α-quartz GeO2 (P3121): theory against experiment

Density. Measurements give 4.23 g/cm³ (hexagonal, 298 K). Calculations give 4.35 g/cm³ with r²SCAN+D4, 4.39 g/cm³ with r²SCAN+rVV10, 4.39 g/cm³ with r²SCAN+U+rVV10, 4.48 g/cm³ with DFT (LDA), 4.27 g/cm³ with r²SCANh, 4.27 g/cm³ with HSEsol, 4.26 g/cm³ with r²SCAN+U, 4.251 g/cm³ with DFT-PBEsol, 4.26 g/cm³ with DFT-r2SCAN, 3.98 g/cm³ with B3LYP, 4.023 g/cm³ with DFT-PBE and 4.11 g/cm³ with DFT-HSE06.

Bulk modulus. Measurements give 35 GPa (quartz), 34.3 GPa (quartz structure, isothermal, no pressure derivative given, static compression), 30.5 GPa (quartz) and 39.1 GPa (quartz structure, isothermal, neutron diffraction compression). Calculations give 41 GPa with DFT-r2SCAN, 43.9 GPa with PBE+D3(BJ), 37.93 GPa with PET-OMat-S (machine-learned potential), 41 GPa with DFT (LDA), 9.47 GPa with rigid-ion Morse (force field), 44 GPa with r²SCAN+rVV10, 41.56 GPa with WC, 37.69 GPa with DFT-PBEsol, 37.89 GPa with DFT-PBE, 41.23 GPa with MACE-MPA-0 (machine-learned potential) and 38.86 GPa with PET-MAD-S 1.6 (machine-learned potential).

Lattice constant a. Measurements give 4.985 Å (trigonal) and 4.97 Å (low-quartz structure, hexagonal). Calculations give 5.065 Å with DFT-HSE06, 5.064 Å with PBE0, 4.997 Å with HSEsol, 5.047 Å with revTPSS, 4.984 Å with rVV10, 4.889 Å with DFT (LDA), 5.096 Å with vdW-DF2, 5.089 Å with DFT-PBE, 4.974 Å with revPBE+D3, 5.129 Å with B3LYP, 4.988 Å with DFT-r2SCAN, 4.958 Å with vdW-DF3-opt2, 5.173 Å with revPBE and 4.987 Å with DFT-PBEsol.

C44. Experiment gives 37 GPa (single crystal, Brillouin scattering). Calculations give 32 GPa with MACE-MPA-0 (machine-learned potential), 33.7 GPa with PBE+D3(BJ), 31 GPa with DFT-PBEsol, 19.76 GPa with rigid-ion Morse (force field), 34.41 GPa with PET-OMat-S (machine-learned potential), 23.75 GPa with WC, 34.6 GPa with DFT-r2SCAN, 34.81 GPa with PET-MAD-S 1.6 (machine-learned potential) and 33.23 GPa with DFT-PBE.

C11. Experiment gives 68.1 GPa (single crystal, Brillouin scattering) and 64 GPa (single crystal, Brillouin scattering). Calculations give 49.29 GPa with rigid-ion Morse (force field), 62.83 GPa with MACE-MPA-0 (machine-learned potential), 62.36 GPa with DFT-r2SCAN, 66.53 GPa with PBE+D3(BJ), 55.2 GPa with WC, 60.79 GPa with PET-OMat-S (machine-learned potential), 58.18 GPa with PET-MAD-S 1.6 (machine-learned potential), 58.95 GPa with DFT-PBE and 55.71 GPa with DFT-PBEsol.

Transverse speed of sound. Measurements give 2.55 km/s (α-quartz, polycrystal). Calculations give 2.534 km/s with DFT-PBE, 2.138 km/s with WC, 2.528 km/s with DFT-r2SCAN, 2.544 km/s with MACE-MPA-0 (machine-learned potential), 2.488 km/s with PET-MAD-S 1.6 (machine-learned potential), 2.389 km/s with DFT-PBEsol, 2.534 km/s with PBE+D3(BJ), 2.601 km/s with PET-OMat-S (machine-learned potential) and 2.481 km/s with rigid-ion Morse (force field).